PBE predicts that rock-salt EuTe has an elastic stiffness constant C33 of 89.3 GPa, an elastic stiffness constant C44 of 15.5 GPa and an elastic stiffness constant C66 of 15.5 GPa. In the lab, it shows a C44 of 16.3 GPa (77.6 K).

LAK gives Zr2La2O7 pyrochlore an elastic stiffness constant C33 of 276 GPa, an elastic stiffness constant C44 of 90.4 GPa and an elastic stiffness constant C66 of 90.4 GPa.

HSEsol gives rock-salt YS (Fm-3m) an elastic stiffness constant C33 of 265 GPa, an elastic stiffness constant C44 of 26.1 GPa and an elastic stiffness constant C66 of 26.1 GPa. In experiments on it, the C44 is 30 GPa.

BLYP gives ordered chalcopyrite SnZnP2 an elastic stiffness constant C33 of 89.4 GPa, an elastic stiffness constant C44 of 46.9 GPa and an elastic stiffness constant C66 of 46.6 GPa.

r²SCAN0 gives hexagonal close-packed Ti an elastic stiffness constant C33 of 271 GPa, an elastic stiffness constant C44 of 86.1 GPa and an elastic stiffness constant C66 of 82.4 GPa. Experimentally, it has a C33 of 180.7 GPa (α, hexagonal close-packed, single crystal, 298 K, adiabatic), a C44 of 46.7 GPa (hcp, single crystal, 298 K) and a C66 of 35 GPa (hcp).

r²SCAN+rVV10 predicts that perovskite KNiF3 (Pm-3m) has an elastic stiffness constant C33 of 182 GPa, an elastic stiffness constant C44 of 39.5 GPa and an elastic stiffness constant C66 of 39.5 GPa.

r²SCANh predicts that Ca4GdO10B3 (Cm, No. 8) has an elastic stiffness constant C33 of 170 GPa, an elastic stiffness constant C44 of 29.8 GPa and an elastic stiffness constant C66 of 53.9 GPa.

revPBE+D3 predicts that Nb2CAs MAX phase has an elastic stiffness constant C33 of 368 GPa, an elastic stiffness constant C44 of 199 GPa and an elastic stiffness constant C66 of 123 GPa.

MS2 predicts that Li2B4O7 (I41cd) has an elastic stiffness constant C33 of 43.6 GPa, an elastic stiffness constant C44 of 58.0 GPa and an elastic stiffness constant C66 of 59.2 GPa. As measured, Li2B4O7 (I41cd) has a C33 of 55.4 GPa (tetragonal), a C44 of 55 GPa (single crystal) and a C66 of 46.4 GPa (tetragonal).

r²SCAN0 gives sphalerite-type CdTe an elastic stiffness constant C33 of 54.6 GPa, an elastic stiffness constant C44 of 22.0 GPa and an elastic stiffness constant C66 of 22.0 GPa. As measured, it has a C44 of 19.6 GPa (zinc blende).

r²SCAN+rVV10 predicts that TmPO4 (I41/amd, No. 141) has an elastic stiffness constant C33 of 409 GPa, an elastic stiffness constant C44 of 89.5 GPa and an elastic stiffness constant C66 of 22.3 GPa. In the lab, it shows a C44 of 67 GPa (zircon, earlier measurement) and a C66 of 16 GPa (zircon, earlier measurement).

AM05 predicts that Mn2SiO4 (Pnma) has an elastic stiffness constant C33 of 235 GPa, an elastic stiffness constant C44 of 39.2 GPa and an elastic stiffness constant C66 of 28.1 GPa.

r²SCAN0 gives CsCl-type NH4Cl (P-43m, No. 215) an elastic stiffness constant C33 of 47.7 GPa, an elastic stiffness constant C44 of 12.9 GPa and an elastic stiffness constant C66 of 12.9 GPa.

revTPSS predicts that orthorhombic VInO4 has an elastic stiffness constant C33 of 137 GPa, an elastic stiffness constant C44 of 42.9 GPa and an elastic stiffness constant C66 of 32.8 GPa.

r²SCAN+D3 gives fluorite-type Ga2Au an elastic stiffness constant C33 of 114 GPa, an elastic stiffness constant C44 of 24.8 GPa and an elastic stiffness constant C66 of 24.8 GPa.

RPBE predicts that IrEuGe3 (I4mm, No. 107) has an elastic stiffness constant C33 of 146 GPa, an elastic stiffness constant C44 of 35.1 GPa and an elastic stiffness constant C66 of 38.2 GPa.